First-principles data

* BiMnO$_{3}$ (bismuth manganese trioxide) (space group R$\bar{3}$, No. 148): r2SCAN+U largest atomic moment 4.07 μB, magnetisation 0.75 T [expt.: BiMnO3 (monoclinic perovskite, C2): ordered moment 3.2 μB (for Mn, 20 K, neutron powder diffraction); BiMnO3 (monoclinic perovskite, C2/c): saturation moment per atom 0.72 μB]
* NaCu$_{3}$Se$_{2}$ (space group P4/nmm, No. 129), element: Cu: a learned potential, harmonic, on a structure that the potential relaxed and DFT didn't lowest optical phonon at Γ (negative if imaginary) by a learned potential -23 cm⁻¹, highest phonon at Γ without the LO shift by a learned potential 203 cm⁻¹, lowest phonon among the waves that double the cell (negative if imaginary) by a learned potential -27 cm⁻¹, most imaginary phonon (negative, or 0 if there is none) by a learned potential -27 cm⁻¹, top of the phonon spectrum by a learned potential 217 cm⁻¹
* Gd$_{2}$CTe (space group P6$_{3}$/mmc, No. 194): DFT-r2SCAN formation energy -1.00 eV/atom
* La$_{7}$Pt$_{4}$As$_{6}$ (space group R$\bar{3}$m, No. 166): the learned potential PET-MAD, at its own relaxed structure and not DFT's volume, as a learned potential alone relaxes it 25.74 Å³ per atom, formation energy, as a learned potential alone relaxes it -1.551 eV per atom, energy above rivals, as a learned potential alone relaxes it 27 meV per atom
* LiMnF$_{3}$ (space group P1, No. 1): DFT-r2SCAN (remark: the magnetic order is undecided) largest atomic moment 4.19 μB, magnetisation 0.00 T, lead of parallel spins over the best other order -13 meV per magnetic atom
* RbMnF5 (space group C2/c): r2SCAN+U largest altermagnetic splitting 0.09 eV, mean altermagnetic splitting 0.016 eV, lead of the best altermagnetic order over the best other 0.0 meV per magnetic atom
* Mn$_{2}$(SO$_{3}$)(OH)$_{2}$ (space group Pnma, No. 62): r2SCAN+U formation energy -1.59 eV/atom
* Mn$_{2}$O(PO$_{4}$) (space group C2/c, No. 15): r2SCAN+rVV10 spin polarisation of a current along its best direction 0.0 %, largest altermagnetic splitting 0.00 eV, mean altermagnetic splitting 0.000 eV, lead of the best altermagnetic order over the best other -0.7 meV per magnetic atom
* Ca$_{2}$ZnN$_{2}$ (space group I4/mmm, No. 139): DFT-HSE06 formation energy -0.67 eV/atom [expt.: formation enthalpy -379 kJ/mol, or -0.785 eV/atom (298 K, calorimetry)]
* U$_{3}$Ir$_{3}$Zn$_{3}$H$_{2}$ (space group P$\bar{6}$2m, No. 189): DFT-r2SCAN density 13.78 g/cm³, cohesive energy 4.68 eV/atom, states at Fermi level 0.745 per eV per atom
* BaO$_{2}$ (barium dioxide) (space group P6$_{3}$/mmc, No. 194): DFT-HSE06 theoretical least direct gap 4.05 eV
* Ruddlesden–Popper Sr3V2O7 (space group I4/mmm): DFT-PBE largest atomic moment 0.38 μB, magnetisation 0.00 T, size of the spin polarisation at Fermi level 0.0 %, lead of parallel spins over the best other order -11 meV per magnetic atom
* Ti$_{3}$VB$_{5}$O (space group Cmcm, No. 63), non-spin-polarized: DFT-r2SCAN shear modulus 207 GPa, Young's modulus 492 GPa
* ScCoSi (space group P$\bar{6}$2m, No. 189): DFT-r2SCAN formation energy -0.61 eV/atom
* Nb$_{3}$Sb (space group Pm$\bar{3}$n, No. 223): DFT-r2SCAN density 9.03 g/cm³, energy above competing phases -140 meV/atom, cohesive energy 5.82 eV/atom, states at Fermi level 0.33 per eV per atom [expt.: density 8.83 g/cm³ (β-W)]
* Pb$_{2}$Hg$_{3}$CrO$_{8}$ (space group P2$_{1}$/c, No. 14): DFT-HSE06 theoretical band gap 2.73 eV
* Pb3Th2Si3O13 (space group P63): DFT-r2SCAN density 7.61 g/cm³, cohesive energy 6.21 eV/atom
* trigonal Ca2Mn2AsBr5 (space group P-3m1): r2SCAN+U+rVV10 volume 28.1 Å³/atom
* Cr$_{2}$SeSBr (space group Pnma, No. 62): DFT-r2SCAN largest atomic moment 3.35 μB, magnetisation 0.00 T, lead of parallel spins over the best other order -12.3 meV per magnetic atom
* Tl$_{2}$VF$_{6}$ (space group C2/m, No. 12): r2SCAN+U density 6.66 g/cm³, energy above competing phases -47 meV/atom
* MgPdTe (space group F$\bar{4}$3m, No. 216): r2SCAN+rVV10 magnetic moment 0.00 μB/atom
* Ti$_{7}$Rh$_{2}$B$_{10}$ (space group Cmmm, No. 65): DFT-PBE shear modulus 163.9 GPa, Young's modulus 398 GPa
* NaBaPdH$_{3}$ (space group P6$_{3}$/mmc, No. 194): DFT-r2SCAN electronic permittivity by r2SCAN 5.51
* Co$_{4}$Be$_{3}$P (space group P1, No. 1): DFT-r2SCAN largest atomic moment 1.22 μB, magnetisation 0.00 T, size of the spin polarisation at Fermi level 0.0 %, lead of parallel spins over the best other order -5 meV per magnetic atom
* ScSI (space group P6$_{3}$mc, No. 186): DFT-PBE magnetic moment 0.00 μB/atom
* CaMgPd (space group Pnma, No. 62): DFT-r2SCAN volume 22.4 Å³/atom
* BaCo$_{2}$N$_{2}$ (space group I4/mcm, No. 140): DFT-PBE formation energy -0.38 eV/atom
* Li$_{3}$MnSnP$_{3}$ (space group Pmmn, No. 59): DFT-r2SCAN formation energy -0.54 eV/atom
* MnCrO$_{2}$(OH)$_{2}$ (space group Pc, No. 7): r2SCAN+U density 3.88 g/cm³
* NaAlSiS$_{4}$ (space group I222, No. 23): HSEsol volume 22.6 Å³/atom
* Li$_{2}$BeSnSe$_{4}$ (space group Pc, No. 7): r2SCAN+rVV10 theoretical band gap 2.20 eV
* CaZrTeO6 (space group P312), compare: mixture: RPBE volume in RPBE 14.69 Å³ per atom, formation energy in RPBE -2.133 eV per atom